Computed values

orthorhombic BeSiN2 [Pna21]
functional: PBE
volume: 8.5 Å3/atom
observed: volume = 8.36 Å³/atom (diffraction)

TaSi2N4 [P63/mmc]
functional: PBE
volume: 11.8 Å3/atom

PrMgZn4 [F-43m]
functional: r2SCAN
volume: 18.5 Å3/atom

Sc2O [R-3m]
functional: r2SCAN
volume: 15.6 Å3/atom

SrPrVO4 [I4mm]
functional: r2SCAN+U
volume: 13.4 Å3/atom

ZrSnCl6 [R-3]
functional: r2SCAN
volume: 28.0 Å3/atom

La5Si3 [I4/mcm]
functional: r2SCAN
volume: 28.2 Å3/atom
observed: volume = 28.05 Å³/atom (diffraction)

PrCo6B3 [R32]
functional: PBE
volume: 11.0 Å3/atom